crystal, space group, system, functional, remark, result, experimental value
(100) AlIn2Sr2 surface, #12, 10.4-Å-thick slab, HSE12, -, calculated VBM–CBM gap 0.00 eV, -
InAl4N5, Imm2, "neutral Al vacancy (site 1 of 2), 50-atom cell", r2SCAN, -, calculated max. energy gap near EF 1.606 eV; calculated energy gap between occupied and unoccupied states 0.766 eV, "Al0.8In0.2N (alloy, P63mc): band gap = 4.44 eV (film, in the basal plane, 300 K, spectroscopic ellipsometry)"
MoOBr3Cl, P1, -, rev-vdW-DF2, -, electron effective mass m* 0.86 m_0, -
Hf4Rh3Zn, I4/mmm, -, r²SCAN+SOC, -, DOS within ~0.4 eV of EF 0.619 states/eV per atom, -
Ru2CoNi, R-3m, "(11-20) surface, 5.2 Å film", HSE06, doubtful, electron work function 4.28 eV, -
(010) PdNaKS2 surface, #36, 11.0-Å-thick slab, r2SCAN, -, electron affinity (EA) 3.33 eV, -
RhLaSb2, -, "(100)-cut slab, ~13 Å thick, indexed on the ordered crystal's axes, outermost La replaced by Ce", r2SCAN, -, DOS within ~0.2 eV of EF 0.634 states/eV per atom; DOS spin polarization near EF 5.57 %; largest on-site spin moment 1.040 μB, -
IrRu5Ti6, #71, -, PBEsol, -, elastic Debye temperature θD 477.3 K, -
AgBaTeF, #129, "substitutional Cd on the Ag site (Cd_Ag), 25% Cd substitution", r2SCAN, "doubtful: the moment doesn't fit the electron count, so bands are partly filled on this k-mesh", total magnetic moment per cell 0.793 μB; largest on-site spin moment 0.227 μB, -
MnZnAsO, #99, "neutral O vacancy (V_O), 32 atoms/cell", r2SCAN, -, average outward displacement of the defect's nearest neighbors 0.034 Å; greatest distance moved by any host atom 0.153 Å, -
(100) ordered W0.75Mo0.25 surface, #129, 6.3-Å-thick slab, r2SCAN, -, DOS within ~0.2 eV of EF 1.113 states/eV per atom, -
(11-20) NiCo4Fe surface, #156, 7.4-Å-thick slab, PET-OMat-S (machine-learned potential), -, E_surf 2.49 J m-2, -